Computed values

Task: estimate the DFT (PBEsol) result for matlockite-type BaFCl (space group P4/nmm).
Answer: volume 23 Å³ per atom
In experiments on it, the volume is 23.25 Å³/atom (diffraction).

Q: What does PET-OMat-S (machine-learned potential) give for vacancy-ordered double perovskite Rb2TiCl6 (space group Fm-3m)?
A: The volume is 30 Å³ per atom.
In the lab, it shows a volume of 27.13 Å³/atom (diffraction).

Task: estimate the PET-MAD-S 1.6+D3(BJ) (machine-learned potential) result for BiSbSe2Te (space group R3m).
Answer: volume 30 Å³ per atom

Task: estimate the DFT-LDA result for ZnHgSSe (space group R3m) (-1.5% biaxial strain parallel to (0001)).
Answer: volume 23 Å³ per atom